compound, space group, case, theory, remark, result, measured
WCo3Si5, I-4m2, +0.8% biaxial strain in the (001) plane, MS-B86bl, -, electronic DOS in a window of about ±0.2 eV centered on the Fermi energy 0.277 states/eV per atom, -
SnSe, P21/m, -, LDA, doubtful, electron band mass 0.12 m_0, -
Cu₂Al₂SSe₃, "P1, no. 1", -, PBEsol, -, hole effective mass (harmonic mean over directions) 0.386 m_0, -
Rb₂CoF₆, "Fm3̄m, no. 225", -2.4% uniaxial strain along [001], r2SCAN, -, volume 16.8 Å3/atom, unstrained Rb2CoF6 (Fm-3m): volume 16.82 Å³/atom (diffraction)
SO2, Ima2, -, PBEsol, -, volume 22.2 Å3/atom, "SO2 (Aea2): volume 18.45 Å³/atom (143 K, diffraction)"
Ir₂Pt₂Ni₃Al₇, "P4/mmm, no. 123", -, LDA, doubtful: it includes the strain energy of another functional's geometry, formation energy per atom -0.85 eV/atom, -
BaSrScTiO₆, "F4̄3m, no. 216", -, PBEsol, -, Voigt-Reuss-Hill Poisson ratio ν_VRH 0.268; longitudinal sound speed in the polycrystalline material 7.103 km s⁻¹; transverse wave speed cT in a polycrystalline solid 4.001 km s⁻¹; θD^el 563.4 K, -
TiRu₃, "Pm3̄m, no. 221", -, HSE06, doubtful, Voigt–Reuss–Hill shear modulus 129.2 GPa; Voigt-Reuss-Hill Poisson ratio ν_VRH 0.302; longitudinal sound speed in the polycrystalline material 6.552 km s⁻¹; transverse wave speed cT in a polycrystalline solid 3.492 km s⁻¹; θD^el 484.7 K, -
Co₃Ga₂Al, "I4/mmm, no. 139", I4/mmm order with 67% unlike pairs, r2SCAN, -, electronic DOS in a window of about ±0.4 eV centered on the Fermi energy 0.549 states/eV per atom; ΔE vs. P4/mmm order 0.582 meV/atom, -
SrMoF₆, "Fm3̄m, no. 225", -, r2SCAN+SOC, -, theoretical energy gap 0.00 eV, -
BaCaTi₂O₆, "Amm2, no. 38", -, SevenNet-l3i5 (machine-learned potential), -, volume 12.7 Å3/atom, -
caesium diuranate (Cs₂U₂O₇), "C2/m, no. 12", +2.25% biaxial strain in the (001) plane, r2SCAN+D3(BJ), -, strain-induced change in total energy 11.53 meV/atom; direction-averaged in-plane stress σip (positive for tension) 4.017 GPa, -
antiperovskite Ca₃SnO, -, at 2 GPa, WC, -, theoretical energy gap 0.00 eV, -
Co₂Zn₂CdSn, "Amm2, no. 38", -, PBEsol, -, formation energy per atom -0.01 eV/atom, -
H3Se2, P1, at 4 GPa, HSE06+BSE, -, EB of the lowest-lying direct exciton 0.575 eV; index of refraction n at a wavelength of 589 nm accounting for electron-hole attraction 2.796, -
thortveitite-type indium digermanate, -, -, MACE-MPA-0 (machine-learned potential), -, volume 13.5 Å3/atom, volume 12.54 Å³/atom (diffraction)
Ba₂RuZnO₆, "I4/mmm, no. 139", on the lattice of Sr2RuZnO6, WC, -, total magnetic moment per atom 0.19 μB per atom, -
VNi₂Ge, "I4/mmm, no. 139", -, r2SCAN, doubtful: it includes the strain energy of another functional's geometry, formation energy per atom -0.21 eV/atom, -
Si₂H₂Cl₄, "P2₁/c, no. 14", +1% uniaxial strain along [001], rVV10, -, volume 22.4 Å3/atom, -
Hf₆CoGa₂, "P6̄2m, no. 189", at 4 GPa, PBEsol, -, electronic DOS in a window of about ±0.2 eV centered on the Fermi energy 1.061 states/eV per atom, -
ScIn₃AlN₅, "Imm2, no. 44", +2% biaxial strain in the (001) plane, HSE06, -, volume 14.2 Å3/atom, -
Rh₂Al₃, "P3̄m1, no. 164", -, AM05, -, volume 15.3 Å3/atom, -
Hf₃NiN, "Cmcm, no. 63", -, LDA, -, electronic DOS in a window of about ±0.2 eV centered on the Fermi energy 0.451 states/eV per atom, -
HfSeCl2, R3m, -, PBEsol, doubtful: the cell is unstable against strain in DFT, elastic constant C44 31.13 GPa; Voigt-Reuss-Hill Poisson ratio ν_VRH 0.355; longitudinal sound speed in the polycrystalline material 4.074 km s⁻¹; transverse wave speed cT in a polycrystalline solid 1.931 km s⁻¹; θD^el 239.8 K, -
C4H12Si, Pnma, at 4 GPa, rVV10, -, volume 7.2 Å3/atom, -
Hg₂Cd₆S₇Se, "P3m1, no. 156", +2% biaxial strain in the (11-20) plane, SCAN, -, "theoretical direct gap Eg,dir 0.431 eV", -
silicon dioxide (SiO₂), "P2₁/c, no. 14", -2.25% biaxial strain in the (100) plane, PBEsol, doubtful, hole effective mass (harmonic mean over directions) 2.824 m_0, -
ZrMoSi, "Pnma, no. 62", "+2% biaxial strain in the (100) plane, other dimensions held", r2SCAN, -, electronic DOS in a window of about ±0.4 eV centered on the Fermi energy 0.456 states/eV per atom; strain-induced change in total energy 16.75 meV/atom; direction-averaged in-plane stress σip (positive for tension) 7.756 GPa, -
CsCl-type MnPd, -, "-3% biaxial strain in the (111) plane, other dimensions held", PBEsol, not the ground state, average nearest-neighbour interatomic distance 2.587 angstrom; distance from manganese to the closest atom in its first coordination shell 2.587 angstrom; maximum first-shell bond length around manganese 2.658 angstrom, -
Ca2CPNIBr, Pm, -, HLE17, doubtful, hole effective mass (harmonic mean over directions) 2.135 m_0, -
Sr₂CuGa, "R3m, no. 160", -, HSE06, -, theoretical energy gap 0.00 eV, -
hexagonal boron nitride, -, -3% biaxial strain in the (0001) plane, MS2, -, electron band mass 0.53 m_0, -